Simulation summary

1. BaSrNiAsO6 (#216): PBEsol a 7.736 Å, crystallographic density Dx 6.521 g/cm^3, mean nearest-neighbour (NN) spacing 2.069 Å, shortest bond length from Ni to its first coordination sphere 1.976 Å, first-shell Ni bond distance (max.) 1.976 Å
2. Li3Ga (#225), -0.5% uniaxial strain parallel to [111]: PBE a 6.373 Å, crystallographic density Dx 2.324 g/cm^3, mean nearest-neighbour (NN) spacing 2.749 Å, shortest bond length from Ga to its first coordination sphere 2.750 Å, first-shell Ga bond distance (max.) 2.763 Å, strain averaged over the two transverse directions 0.062 %
3. cubic perovskite KNbO3: PBE calculated band-gap energy 1.5 eV
4. 2H-ScCuO2 (P63/mmc), +2.4% biaxial strain in the (10-10) plane: r²SCAN (remark: without LO-TO splitting) ω_max(Γ) 695 1/cm
5. Al2AsPO8 (P222): r2SCAN+rVV10 calculated lowest direct band-gap energy E_dir 4.145 eV
6. Pb2AsTaO6 (Amm2): PBEsol E_form -1.8 eV/atom
7. Ga3PAs2 (#156), pressurized to 6 GPa: GLLB-SC calculated band-gap energy 1.3 eV
8. L10 PtPd: EAM (force field) lowest zone-centre optic mode frequency (negative when imaginary) 122.4 1/cm
9. Li2NiAs2O7 (#74): PBE+U a 6.914 Å, unit cell dimension b 13.56 Å, c lattice constant 7.311 Å
10. ordered PdPtSe0.5S0.5Te (#156), at the lattice parameters of Pd2Ni2SeSTe2: PBE DOS within ~0.2 eV of EF 0.488 states/eV per atom
11. Mn5Co4Pd (#83): MACE-MPA-0 (machine-learned potential) E_form 0.0 eV/atom
12. Ni2InAlO5 (#194): PBE+U V/N 11 Å^3/atom
13. Mg3NH3 (#221): TASK calculated lowest direct band-gap energy E_dir 5.803 eV
14. Mg3Al2N4 (C2/c), +1.2% uniaxial strain along [100]: r²SCAN calculated band-gap energy 3.5 eV
15. HfPtSe4 (#12): r2SCAN+D3(BJ) V/N 24 Å^3/atom
16. PbCaF4 (R-3m): PBE+D3(BJ) second-order elastic constant C13 56.64 GPa, second-order elastic constant C33 110.4 GPa, second-order elastic constant C44 34.47 GPa, Hill-averaged Poisson ratio 0.333, polycrystalline longitudinal sound velocity 4.373 km/s, isotropic aggregate VS 2.189 km/s
17. ordered W0.5Mo0.5S2, isolated sheet, uniaxially strained by -0.75% along a shortest lattice vector: PBEsol calculated lowest direct band-gap energy E_dir 1.827 eV
18. ScNaZr2O6 (I-42m): SevenNet-l3i5 (machine-learned potential) (remark: without LO-TO splitting) ω_max(Γ) 803 1/cm
19. BaMn3O7 (#59): r²SCAN magnetic moment per atom 0.0 μ_B/atom
20. Cs2YAgF6 (#225), (110) in-plane biaxial strain of +4.5%: AM05 electron effective mass m* 0.60 m_0
21. ordered GeS0.5Se0.5 (#31), (010) in-plane biaxial strain of +1.2%: LDA V/N 21 Å^3/atom
22. B2 KBr, pressurized to 2 GPa: PBEsol (remark: without LO-TO splitting) ω_max(Γ) 115 1/cm [experimental value: KBr (Fm-3m): highest zone-centre phonon 115 cm⁻¹ (film, far-infrared transmission)]
23. ordered Ga0.5Al0.5As0.5Sb0.5 (#160), (0001) in-plane biaxial strain of -1%: PET-OMat-S (machine-learned potential) lowest zone-centre optic mode frequency (negative when imaginary) 50.92 1/cm
24. PbGeSSe (Pmc21): PBEsol V/N 23 Å^3/atom
25. NiPt (#166): PBEsol DOS within ~0.2 eV of EF 1.557 states/eV per atom, mean Fermi speed 3.188 10⁵ m/s, spin polarisation in the vicinity of the Fermi level -66.61 %, maximum site-projected spin moment 0.822 Bohr magnetons [experimental value: Ni0.5Pt0.5 (alloy, Fm-3m): ordered moment 0.28 μB (for Ni, magnetic diffuse neutron scattering)]
26. SrTi2Si2 (#99): PBEsol calculated band-gap energy 0.0 eV
27. ordered Ba1.5Sr0.5ZrO4 (#38), +1.5% uniaxial strain parallel to [001]: PBEsol strain energy per atom 1.798 meV atom⁻¹, tension-positive uniaxial stress 2.478 GPa
28. TiSiO4 (#65), (001) in-plane biaxial strain of +2%: HSE06 calculated lowest direct band-gap energy E_dir 2.622 eV
29. 1T-PtSe2 (P-3m1), -2% biaxial strain in the (0001) plane: rev-vdW-DF2 lowest zone-centre optic mode frequency (negative when imaginary) 167.2 1/cm
30. ZnSe2 (#205), at the lattice parameters of CdSe2: PBEsol mean nearest-neighbour (NN) spacing 2.538 Å, Zn-site bond length averaged over the 6 nearest neighbours 2.789 Å
31. HgTiNSb (#156), pressurized to 4 GPa: CHGNet 0.3.0 (machine-learned potential) V/N 22 Å^3/atom
32. TaMoS2Se2 (P-6m2): PBE+D3(BJ) (remark: without LO-TO splitting) ω_max(Γ) 390 1/cm